compound, symmetry, method, remark, atomic volume [A^3/atom], expt.
Hf1 N2 Zn1, Fdd2, DFT (PBEsol), doubtful: it relaxed to a cell whose proportions differ from the given one's by over 8%, 13.3, -
TiMo3, Fm-3m, PET-OMat-S (machine-learned potential), -, 15.7, -
Be2 Mg1 S3, Cc, HSE06 hybrid DFT, -, 16.7, -
Pb1 Pt12 Sn3, Im3̄m, vdW-DF2, -, 18.9, -
HfTi2Fe3Rh3Ga3, Imm2, MACE-MPA-0 (machine-learned potential), -, 13.8, -
Ag2 Hg1 S4 Si1, I4̄2m, DFT-LDA, -, 21.0, -
F6 Sr1 Zr1, Fm3̄m, DFT (PBEsol), -, 21.5, -
Pd1 Zn2 Zr3, P4/mmm, DFT (PBEsol), -, 17.9, -
Cu4 Si2 Y3, C2/m, PET-OMat-S (machine-learned potential), -, 18.5, -
Pt3 Ti2 Zn2, R3̄m, r2SCAN+SOC, -, 16.1, -
Al3 Ru1 Sc3 Sn2, P6̄2m, DFT (PBEsol), -, 19.1, -
Hf1 N2 Ta1, P3̄m1, DFT (PBEsol), -, 11.2, -
Al6 Hf3 Nb3 Pd4, Amm2, r2SCAN meta-GGA, -, 17.5, -
In2 Pd1 Sn4 Sr2, I4/mmm, r2SCAN+D3(BJ)-ATM, -, 26.9, -
Al1 Ba1 Mg1 Pt2, I4̄m2, r2SCAN meta-GGA, -, 21.7, -
Au1 Ga2 In1 La1, Imm2, PET-OMat-S (machine-learned potential), -, 22.7, -
In1 La1 Ni2, P6₃/mmc, PET-OMat-S (machine-learned potential), -, 20.1, -
Li1 Pd1 Sc1 Sn1, F4̄3m, DFT (PBEsol), -, 16.7, -
Ag4 Au4 Sn1, I4/mmm, DFT (PBEsol), -, 17.4, -
Pb1 Pd2 Sc2, P4/mbm, DFT (PBEsol), -, 19.0, -
Cr2 O11 Ta2, R3̄m, rVV10, -, 14.5, -
Ba5 S2 Se2 Te1, Immm, DFT (PBEsol), -, 35.4, -
CuZn3Ga, Cmcm, r2SCAN meta-GGA, -, 14.3, -
Sb2STe2, R-3m, r2SCAN+rVV10, -, 29.9, -
Cr4Cu2CN, Pmm2, PET-OMat-S (machine-learned potential), -, 10.8, -
Ag1 Cl4 Cs2 Li1, P4mm, rVV10, -, 29.6, -
vacancy-ordered double perovskite Cs₂ZrCl₆, -, SevenNet-l3i5 (machine-learned potential), -, 34.6, volume = 31.50 Å³/atom (diffraction)
Sn3 Te8 Zr1, P2/m, rev-vdW-DF2, -, 31.6, -
hexagonal-diamond Ge, P6₃/mmc, GFN1-xTB (tight binding), -, 24.3, "Ge (Fd-3m): volume = 22.64 Å³/atom (298 K, diffraction)"
Mg3 Pr1, Fm3̄m, DFT (PBEsol), -, 24.8, volume = 25.48 Å³/atom (diffraction)
Ca3 Sn5, Cmcm, HSE06 hybrid DFT, -, 28.4, -
Ir1 Rh2 V1 Y2, C2/m, PET-OMAD-S (machine-learned potential), -, 17.2, -